According to r2SCAN, Ta₂ZrC₂Si (P3̄m1) has a computed E_gap of 0.00 eV.

At the PBE level, Zr₃N₂O₃ (Cmcm) (pressurized to 6 GPa) (remark: doubtful) shows an atomic volume of 14.0 Å³/atom.

According to PBEsol, SnO₂ (tin(IV) oxide) (P3₂21) has an atomic volume of 16.4 Å³/atom. In the lab, SnO2 (P42/mnm) shows a volume of 11.92 Å³/atom (diffraction).

According to optB88-vdW, TaInAs₂Cl₂ (Pm) has an E_form of -0.54 eV/atom.

At the PBEsol level, PtRu (P4/mmm) (using the FeRu cell parameters) shows a lowest optical phonon frequency at Γ (imaginary shown as negative) of 254.2 cm-1.

At the PET-MAD-S 1.6 (machine-learned potential) level, Zn₂BeMgS₄ (R3m) shows a lowest optical phonon frequency at Γ (imaginary shown as negative) of 59.08 cm-1.

At the AM05 level, a sheet of NbSeI2 (remark: doubtful) shows a reciprocal of the direction-averaged inverse hole effective mass of 5.334 m_0.

At the PET-OMat-S (machine-learned potential) level, NiPtGe₂ (Pmn2₁) (-1% equibiaxial strain in (001)) shows a strain-induced change in total energy of 1.745 meV/atom and an average in-plane normal stress (+ tensile, − compressive) of -1.842 GPa.

At the LDA level, AgNbO₃ (silver metaniobate) (P4/mbm) (remark: doubtful: it includes the strain energy of another functional's geometry) shows an E_form of -2.16 eV/atom.

At the PBEsol level, ordered CsCl₀.₆Br₀.₄ (Immm) shows a conduction-band effective mass of 0.39 m_0.

At the LDA level, CsCl-type SiRu (Pm3̄m) shows an atomic volume of 12.2 Å³/atom.

At the GLLB-SC level, ZrSi₅N₈ (Pm) (using the TiSi₅N₈ cell parameters) shows a computed E_gap of 4.99 eV.

According to LDA, SnGe2SiO8 (Imm2) (at 4 GPa) has a reciprocal of the direction-averaged inverse hole effective mass of 1.257 m_0.

At the PBE level, Sn₂Cu₃Ni₃ (Pmm2) shows a mean density of states in a window of roughly ±0.2 eV centred on E_F of 0.571 states/eV per atom.

At the LDA level, CdCl2-type nickelous chloride (pressurized to 3 GPa) shows a largest atomic spin magnetic moment of 1.341 Bohr magnetons. Experiment gives NiCl2 (R-3m) at ambient pressure an ordered moment of 2.11 μB (for Ni).

At the r2SCAN+D3(BJ) level, TiSiO4 (Cmmm) shows an atomic volume of 9.0 Å³/atom.

At the PBE level, Fe₆TmSb₆ (Cmcm) shows a unit-cell edge length a of 8.897 angstrom, a cell parameter along the b axis of 19.00 angstrom and a unit-cell parameter c of 5.481 angstrom.

At the SevenNet-0 (machine-learned potential) level, Cu₂Rh (I4/mmm) shows an atomic volume of 12.9 Å³/atom.

According to LDA, ordered SnS₀.₇₅Se₁.₂₅ (Cm) (-1.5% equibiaxial strain in (010)) has an atomic volume of 22.9 Å³/atom.

According to PBEsol, ScGaB2N4 (P-42m) (+1.6% uniaxial strain along [110], other dimensions held) has an average nearest-neighbor distance ⟨d_NN⟩ of 1.735 angstrom, a distance from nitrogen to the closest atom in its first coordination shell of 1.644 angstrom and a longest N bond length in the first coordination shell of 1.668 angstrom.

At the PBE level, ordered Zn₀.₅Cd₀.₅SnO₂ (P4mm) shows an atomic volume of 17.7 Å³/atom.

At the PBE+U level, V₄Cr₃CaO₁₂ (P1̄) shows a computed k-mesh bandgap (can be wider than the actual bandgap, values under 0.1 eV given as 0) of 0.32 eV.

At the PBE level, MoZrSe₅ (Pm) (pressurized to 2.5 GPa) (remark: doubtful: the cells may differ in a second way, such as a distortion that only some of them made, so their differences needn't come from the stated change) shows a mean density of states in a window of roughly ±0.4 eV centred on E_F of 0.474 states/eV per atom.

At the GW (G0W0 from PBE) level, hexagonal Ge2Sb2Te5 (P-3m1) shows a computed E_gap of 0.50 eV. Measurements on Ge2Sb2Te5 (P-3m1) find an optical gap of 0.5 eV (hexagonal).